Within PET-OMat-S (machine-learned potential), LaAlGe [I4_1md] (constrained to the LaNiGe lattice) (remark: without LO-TO splitting) is found to have a top optical phonon of 411 cm-1. Experiment gives unstrained LaAlGe (body-centred tetragonal, I41md) a highest zone-centre phonon of 353 cm⁻¹ (single crystal, 300 K, polarised Raman).
In7N3Sb4 [R3] was studied in HSE06 (remark: without LO-TO splitting), where its top optical phonon equals 486 cm-1.